DFT results

Task: estimate the PBEsol+U result for BaYO6I (P312, No. 149).
Answer: calculated smallest direct gap 2.174 eV

Q: What does DFT-HSE06 give for ordered Li<sub>2</sub>Sn<sub>0.5</sub>Si<sub>0.5</sub>S<sub>3</sub> (P1)?
A: The calculated smallest direct gap is 3.654 eV and the median optical excitation energy is 7.961 eV.

Measurements on unstrained Cu2CdGeSe4 (tetragonal stannite, I-42m) find a band gap of 1.2 eV (single crystal, 300 K, optical absorption).
Q: What does DFT-HSE06 give for tetragonal Cu<sub>2</sub>CdGeSe<sub>4</sub> (uniaxially strained by -2.4% along [110])?
A: The calculated smallest direct gap is 0.857 eV.

Task: estimate the DFT-HSE06 result for Sr<sub>3</sub>HfZrO<sub>7</sub> (I4mm).
Answer: calculated smallest direct gap 5.098 eV

Q: What does DFT-r2SCAN give for CClN (Pmmn)?
A: The calculated smallest direct gap is 6.450 eV.

Task: estimate the DFT-HSE06 result for AgSnGaF<sub>6</sub> (P3) (using the InSnGaF<sub>6</sub> cell parameters).
Answer: calculated smallest direct gap 4.979 eV

Task: estimate the DFT-HSE06 result for imiterite (Ag<sub>2</sub>HgS<sub>2</sub>).
Answer: calculated smallest direct gap 1.467 eV

Task: estimate the DFT-HSE06 result for CaCd<sub>2</sub>S<sub>3</sub> (C2/m).
Answer: calculated smallest direct gap 2.727 eV, hole eff. mass (directional harmonic avg.) 0.491 m₀, shear modulus (VRH average) 33.69 GPa, VRH-averaged elastic modulus E 87.48 GPa, VRH Poisson's ratio 0.298 and longitudinal wave speed c<sub>L</sub> in a polycrystal 4.988 km s⁻¹

Task: estimate the r2SCAN+D3(BJ) result for C<sub>4</sub>H<sub>3</sub>BrN<sub>2</sub> (P2<sub>1</sub>/c) (pressure: 4 GPa).
Answer: calculated smallest direct gap 3.336 eV

Q: What does DFT-r2SCAN give for MgCdZn<sub>5</sub>O<sub>7</sub> (R3m) (pressure: 5 GPa)?
A: The calculated smallest direct gap is 0.832 eV.

Q: What does DFT-PBEsol give for BaLi<sub>2</sub>SiS<sub>3</sub>Se (P1) (remark: doubtful: it relaxed to a cell whose proportions differ from the given one's by over 8%)?
A: The calculated smallest direct gap is 2.301 eV.

Q: What does revM06 give for S (P2<sub>1</sub>/c) ((010) in-plane biaxial strain of +2%, no out-of-plane cell relaxation)?
A: The calculated smallest direct gap is 5.119 eV.